DFT results

SevenNet-0 (machine-learned potential) run on barium platinum tin silicide BaPtSnSi₂ [I4mm, #107] finished: elastic constant C44 = 18.10 GPa, highest zone-centre vibration of the computed cell = 279.2 cm⁻¹, energy of mixing from BaPtSn3 and BaPtSi3 in the I4mm structure = 55.54 meV/atom, Poisson's ratio (Hill average) = 0.370, longitudinal speed of sound in a polycrystal = 3.429 km/s, transverse speed of sound in a polycrystal = 1.557 km/s
DFT (PBEsol) run on K4ZnBi2 [R-3m] finished: elastic constant C44 = 2.13 GPa, highest zone-centre vibration of the computed cell = 252.8 cm⁻¹, Poisson's ratio (Hill average) = 0.320, longitudinal speed of sound in a polycrystal = 2.325 km/s, transverse speed of sound in a polycrystal = 1.196 km/s, elastic Debye temperature = 113.3 K
DFT (PBEsol) run on zinc indium gallium sulfide Zn₃InGaS₆ [R3m, #160] finished: elastic constant C44 = 23.63 GPa, Poisson's ratio (Hill average) = 0.333, longitudinal speed of sound in a polycrystal = 4.954 km/s, transverse speed of sound in a polycrystal = 2.482 km/s, elastic Debye temperature = 304.6 K
DFT (PBEsol) run on hafnium niobium nitride HfNb₂N [P4/nmm, #129] finished: elastic constant C44 = 51.14 GPa, Poisson's ratio (Hill average) = 0.360, longitudinal speed of sound in a polycrystal = 5.277 km/s, transverse speed of sound in a polycrystal = 2.466 km/s, elastic Debye temperature = 337.2 K
PET-OMat-S (machine-learned potential) run on CuFeSb [P4/nmm] finished: elastic constant C44 = 47.38 GPa, Poisson's ratio (Hill average) = 0.298, longitudinal speed of sound in a polycrystal = 4.233 km/s, transverse speed of sound in a polycrystal = 2.271 km/s, elastic Debye temperature = 299.7 K
PET-MAD-S 1.6 (machine-learned potential) run on CuAu-ordered AgInSe₂ [P4̄m2, #115] finished: elastic constant C44 = 21.30 GPa, Poisson's ratio (Hill average) = 0.362, longitudinal speed of sound in a polycrystal = 3.454 km/s, transverse speed of sound in a polycrystal = 1.605 km/s, elastic Debye temperature = 177.4 K [measured: AgInSe2 (I-42d): transverse speed of sound = 1.51 km/s (by ultrasonic resonance interference, on a polycrystal); AgInSe2 (chalcopyrite, I-42d): Debye temperature = 138 K (single crystal); AgInSe2 (tetragonal chalcopyrite, I-42d): longitudinal speed of sound = 3.296 km/s (ceramic, ultrasonic resonance interference)]
SevenNet-l3i5+D3(BJ) (machine-learned potential) run on ordered AlP₀.₇₅As₀.₂₅ [P3m1, #156] finished: elastic constant C44 = 30.14 GPa, Poisson's ratio (Hill average) = 0.315, Vickers hardness (empirical estimate) = 5.698 GPa, longitudinal speed of sound in a polycrystal = 7.125 km/s, transverse speed of sound in a polycrystal = 3.703 km/s, elastic Debye temperature = 448.6 K
PET-OMat-S (machine-learned potential) run on Mg-Zr-Ru-Rh compound MgZrRuRh [P4mm, #99] finished: elastic constant C44 = 52.84 GPa, Poisson's ratio (Hill average) = 0.295, longitudinal speed of sound in a polycrystal = 5.271 km/s, transverse speed of sound in a polycrystal = 2.841 km/s, elastic Debye temperature = 371.2 K
GFN1-xTB (tight binding) run on ordered AlAs₀.₈Sb₀.₂ [I4̄, #82] finished: elastic constant C44 = 36.08 GPa, Poisson's ratio (Hill average) = 0.331, Vickers hardness (empirical estimate) = 3.925 GPa, longitudinal speed of sound in a polycrystal = 4.985 km/s, transverse speed of sound in a polycrystal = 2.507 km/s, elastic Debye temperature = 297.2 K
DFT (PBEsol) run on In4Ga3P3As4 [R3m] finished: elastic constant C44 = 30.30 GPa, Poisson's ratio (Hill average) = 0.277, Vickers hardness (empirical estimate) = 5.097 GPa, longitudinal speed of sound in a polycrystal = 4.630 km/s, transverse speed of sound in a polycrystal = 2.570 km/s, elastic Debye temperature = 292.9 K
DFT (PBEsol) run on AgCuHgSiSe₄ [I4̄, #82] finished: elastic constant C44 = 26.67 GPa, Poisson's ratio (Hill average) = 0.362, longitudinal speed of sound in a polycrystal = 3.758 km/s, transverse speed of sound in a polycrystal = 1.748 km/s, elastic Debye temperature = 204.6 K
DFT (PBEsol) run on ordered In₀.₄Ga₀.₄Al₀.₂Sb [I4̄m2, #119] finished: elastic constant C44 = 32.37 GPa, Poisson's ratio (Hill average) = 0.274, Vickers hardness (empirical estimate) = 3.830 GPa, longitudinal speed of sound in a polycrystal = 3.896 km/s, transverse speed of sound in a polycrystal = 2.173 km/s, elastic Debye temperature = 229.1 K
PBEsol+D3(BJ) run on GeBiTe₃ [R3̄, #148] finished: elastic constant C44 = 32.07 GPa, Poisson's ratio (Hill average) = 0.269
DFT (PBEsol) run on Li-Pt-Ga compound LiPtGa₂ [Fm3̄m, #225] finished: elastic constant C44 = 71.91 GPa, Poisson's ratio (Hill average) = 0.359
HISS run on Ta-Mn-Fe-Sn compound TaMnFeSn [F4̄3m, #216] finished: elastic constant C44 = 175.9 GPa, Poisson's ratio (Hill average) = 0.222, longitudinal speed of sound in a polycrystal = 6.187 km/s, transverse speed of sound in a polycrystal = 3.700 km/s, elastic Debye temperature = 507.9 K
PET-OMAD-S (machine-learned potential) run on Nb-W compound Nb₂W₃ [R3̄m, #166] finished: elastic constant C44 = 82.81 GPa, Poisson's ratio (Hill average) = 0.346, longitudinal speed of sound in a polycrystal = 4.762 km/s, transverse speed of sound in a polycrystal = 2.308 km/s, elastic Debye temperature = 304.3 K
SevenNet-l3i5 (machine-learned potential) run on Na4OCl2 [I4/mmm] finished: elastic constant C44 = 13.04 GPa, Poisson's ratio (Hill average) = 0.260, longitudinal speed of sound in a polycrystal = 4.785 km/s, transverse speed of sound in a polycrystal = 2.724 km/s, elastic Debye temperature = 328.9 K
MACE-MPA-0 (machine-learned potential) run on Nb-Ag compound Nb₂Ag [P4/nmm, #129] finished: elastic constant C44 = 49.32 GPa, Poisson's ratio (Hill average) = 0.338, longitudinal speed of sound in a polycrystal = 4.524 km/s, transverse speed of sound in a polycrystal = 2.239 km/s, elastic Debye temperature = 284.1 K
PET-MAD-S 1.6 (machine-learned potential) run on Ba3ZrSn2O9 [P-3m1] finished: elastic constant C44 = 106.5 GPa, Poisson's ratio (Hill average) = 0.229, longitudinal speed of sound in a polycrystal = 6.536 km/s, transverse speed of sound in a polycrystal = 3.877 km/s, elastic Debye temperature = 525.9 K
PET-OMAD-S (machine-learned potential) run on BaPd2Sb [R-3m] finished: elastic constant C44 = 14.95 GPa, Poisson's ratio (Hill average) = 0.310, longitudinal speed of sound in a polycrystal = 3.516 km/s, transverse speed of sound in a polycrystal = 1.844 km/s, elastic Debye temperature = 210.1 K
PET-OMat-S+D3(BJ) (machine-learned potential) run on Sr₃SeO₆ [R3̄, #148] finished: elastic constant C44 = 35.36 GPa, Poisson's ratio (Hill average) = 0.350, longitudinal speed of sound in a polycrystal = 5.497 km/s, transverse speed of sound in a polycrystal = 2.642 km/s, elastic Debye temperature = 366.8 K
MACE-MPA-0 (machine-learned potential) run on ordered Ba₀.₈Ca₀.₂Te [R3̄m, #166] finished: elastic constant C44 = 25.33 GPa, Poisson's ratio (Hill average) = 0.246, longitudinal speed of sound in a polycrystal = 3.417 km/s, transverse speed of sound in a polycrystal = 1.982 km/s, elastic Debye temperature = 188.5 K
DFT (PBEsol) run on La-Pt-Au compound La₂PtAu [P4/mmm, #123] finished: elastic constant C44 = 14.84 GPa, Drude plasma energy (mean over directions) = 5.661 eV, Drude plasma energy (in the basal plane) = 5.792 eV, Drude plasma energy (along c) = 5.390 eV, resistivity times mean free path, ρλ (mean over directions) = 8.866 10⁻¹⁶ Ω m², resistivity times mean free path, ρλ (in the basal plane) = 8.307 10⁻¹⁶ Ω m²
r2SCAN meta-GGA run on Sc-Ir-Ag compound Sc₂IrAg [Fm3̄m, #225] finished: elastic constant C44 = 51.50 GPa, Poisson's ratio (Hill average) = 0.357, longitudinal speed of sound in a polycrystal = 4.566 km/s, transverse speed of sound in a polycrystal = 2.152 km/s, elastic Debye temperature = 275.0 K
PET-OMat-S (machine-learned potential) run on Ba-Mg-Au-Ga compound BaMgAu₂Ga [I4̄m2, #119] finished: elastic constant C44 = 21.88 GPa, Poisson's ratio (Hill average) = 0.360, longitudinal speed of sound in a polycrystal = 2.863 km/s, transverse speed of sound in a polycrystal = 1.338 km/s, elastic Debye temperature = 153.9 K
PET-OMAD-S (machine-learned potential) run on Zr₅MoC₂N₄ [P6̄m2, #187] finished: elastic constant C44 = 112.2 GPa, Poisson's ratio (Hill average) = 0.264, longitudinal speed of sound in a polycrystal = 7.359 km/s, transverse speed of sound in a polycrystal = 4.169 km/s, elastic Debye temperature = 608.5 K
DFT (PBEsol) run on ordered KCuSe₀.₅Te₀.₅ [P6̄m2, #187] finished: elastic constant C44 = 14.99 GPa, Poisson's ratio (Hill average) = 0.250, longitudinal speed of sound in a polycrystal = 3.826 km/s, transverse speed of sound in a polycrystal = 2.209 km/s, elastic Debye temperature = 246.8 K
PET-MAD-S 1.6 (machine-learned potential) run on BaPtZn [P-6m2] finished: elastic constant C44 = 19.57 GPa, Poisson's ratio (Hill average) = 0.334, longitudinal speed of sound in a polycrystal = 3.130 km/s, transverse speed of sound in a polycrystal = 1.563 km/s, elastic Debye temperature = 176.5 K
SevenNet-l3i5 (machine-learned potential) run on Ti-Pt-Ga compound TiPt₂Ga [P6₃/mmc, #194] finished: elastic constant C44 = 17.53 GPa, Poisson's ratio (Hill average) = 0.422, longitudinal speed of sound in a polycrystal = 4.107 km/s, transverse speed of sound in a polycrystal = 1.508 km/s, elastic Debye temperature = 200.8 K
MACE-MPA-0 (machine-learned potential) run on Y-La-Ru-Sn compound YLaRu₂Sn₂ [P4mm, #99] finished: elastic constant C44 = 19.54 GPa, Poisson's ratio (Hill average) = 0.290, longitudinal speed of sound in a polycrystal = 3.741 km/s, transverse speed of sound in a polycrystal = 2.034 km/s, elastic Debye temperature = 232.5 K
PET-MAD-S 1.6 (machine-learned potential) run on ordered In₀.₂Ga₀.₂Al₀.₆As [R3m, #160] finished: elastic constant C44 = 32.37 GPa, Poisson's ratio (Hill average) = 0.261, Vickers hardness (empirical estimate) = 5.523 GPa, longitudinal speed of sound in a polycrystal = 5.046 km/s, transverse speed of sound in a polycrystal = 2.871 km/s, elastic Debye temperature = 329.6 K
PET-OMAD-S (machine-learned potential) run on ordered W₀.₅Mo₀.₅Si [P6̄m2, #187] finished: elastic constant C44 = 176.9 GPa, Poisson's ratio (Hill average) = 0.350, longitudinal speed of sound in a polycrystal = 5.596 km/s, transverse speed of sound in a polycrystal = 2.690 km/s, elastic Debye temperature = 369.1 K